Computed values

When NaLiTaNbO₆ (R3) (1 + 1 superlattice) is calculated with MACE-MPA-0+D3(BJ) (machine-learned potential), the cell volume per atom is 11 Å³/atom.

When a nanosheet of HfSe₂ (two layers, parallel, Se over Se) is calculated with HSE06+D3(BJ)-ATM, the ionisation energy is 6.0 eV.

When a nanosheet of SnBiSbTe₄ (two layers, turned 180°, Te over a deeper Te) is calculated with rev-vdW-DF2, the unit-cell edge length a is 4.378 Å, the mean nearest-neighbour (NN) spacing is 3.094 Å, the geometric thickness (center to center of the outermost atoms) is 25.40 Å and the interlayer separation d (center to center) is 14.17 Å.

When a sheet of GaSb (two layers, turned 180°, Sb over Sb) is calculated with r2SCAN+D3(BJ), the unit-cell edge length a is 3.484 Å, the mean nearest-neighbour (NN) spacing is 2.750 Å, the geometric thickness (center to center of the outermost atoms) is 15.26 Å and the interlayer separation d (center to center) is 9.548 Å.

When a nanosheet of InPN₂ (two layers, turned 180°, N over N) is calculated with PBE+D3(BJ), the theoretical bandgap energy is 0.0 eV.

We ran DFT (r2SCAN) on Li2MgAg (P4/mmm) (1 + 1 superlattice) and found that its theoretical bandgap energy is 0.0 eV.

We ran DFT (PBEsol) on Ru₄Zn₂SnGe (P4/mmm) (3 + 3 superlattice) and found that its electronic DOS in a window of about ±0.4 eV centered on the Fermi energy is 0.940 states/eV per atom.

We ran r2SCAN+D3(BJ) on a sheet of ScSbTe3 and found that its unit-cell edge length a is 4.207 Å, its mean nearest-neighbour (NN) spacing is 2.934 Å and its geometric thickness (center to center of the outermost atoms) is 7.097 Å.

We ran DFT (PBE) on CuGaSeS (P-4) (2 + 2 superlattice) and found that its cell volume per atom is 21 Å³/atom.

When wurtzite InP (P63mc) is calculated with DFT-LDA, the cell volume per atom is 25 Å³/atom. In experiments on InP (F-43m), the volume is 25.03 Å³/atom (diffraction).

When SrLaPd₄Ge₄ (P4/mmm) (1 + 1 superlattice) is calculated with DFT (r2SCAN), the mass per unit volume is 7.953 g/cm³, the mean nearest-neighbour (NN) spacing is 2.695 Å, the unit-cell edge length a is 4.385 Å, the lattice constant c is 10.23 Å, the mean La–neighbor distance (16 nearest neighbors) is 3.356 Å and the mean Sr–neighbor distance (16 nearest neighbors) is 3.373 Å.

When NbPbS₂ (P6₃/mmc) is calculated with DFT (PBEsol), the theoretical bandgap energy is 0.0 eV.

When a nanosheet of PbSe (two layers, turned 180°, Pb over a hollow) is calculated with rev-vdW-DF2 (remark: doubtful), the electron affinity is 5.9 eV.

We ran DFT (PBEsol) on cubic AlAs and found that its cell volume per atom is 23 Å³/atom. In experiments on AlAs (F-43m), the volume is 22.67 Å³/atom (diffraction).

When AlInB₂Sb₄ (P-4m2) (2 + 2 superlattice) is calculated with DFT (PBE), the mass per unit volume is 5.357 g/cm³, the mean nearest-neighbour (NN) spacing is 2.468 Å, the unit-cell edge length a is 4.066 Å, the lattice constant c is 24.39 Å, the mean In–neighbor distance (4 nearest neighbors) is 2.790 Å and the mean Al–neighbor distance (4 nearest neighbors) is 2.640 Å.

We ran PET-OMat-S (machine-learned potential) on Cd₂Zn₂SeTe₃ (Pmm2) and found that its E_f is -0.5 eV/atom.